Calculations on ZrSiC₂ (space group P6₃mc) with SevenNet-0 (machine-learned potential) yield a lowest ω_opt(Γ) (< 0 if imaginary) of 68.07 1/cm.
Calculations on CsCl-type LaZn with PET-OMAD-S (machine-learned potential) yield an E_f of -0.35 eV/atom. Measurements on it find a formation enthalpy of -59.99 kJ/mol (powder, 298 K, solution calorimetry in liquid tin).
With LDA, we obtain for NbSi₃C₂Ge₂ (space group P3m1) (under 6 GPa) a density of states within about 0.2 eV of the Fermi energy of 0.457 states/eV per atom.
With SevenNet-0 (machine-learned potential), we obtain for MgPb (space group P4/mmm) ((001) biaxial strain, ε = +1.2%) (remark: doubtful: it relaxed to a cell whose proportions differ from the given one's by over 8%) an energy relative to the unstrained structure of 0.457 meV atom⁻¹ and an avg. in-plane stress (+ = tension) of 0.208 GPa.
With r²SCAN, we obtain for RbCoAs3O9 (space group P1) a magnetic moment of 0.21 Bohr magnetons per atom.
Calculations on YIn₂GaN₄ (space group Cm) with GGA-PBE yield an electron band mass of 0.10 m_0.
With HSE, we obtain for PbSnS₂ (space group R-3m) (remark: doubtful: the step to a band edge, which was taken from another method's bands, may not hold here) a calculated energy band gap of 0.00 eV. In the lab, PbSnS2 (Pnma) shows an optical gap of 1.05 eV.
Calculations on B₆N₅P (space group R3) with GGA-PBE (remark: doubtful: it includes the strain energy of another functional's geometry) yield an E_f of -0.72 eV/atom.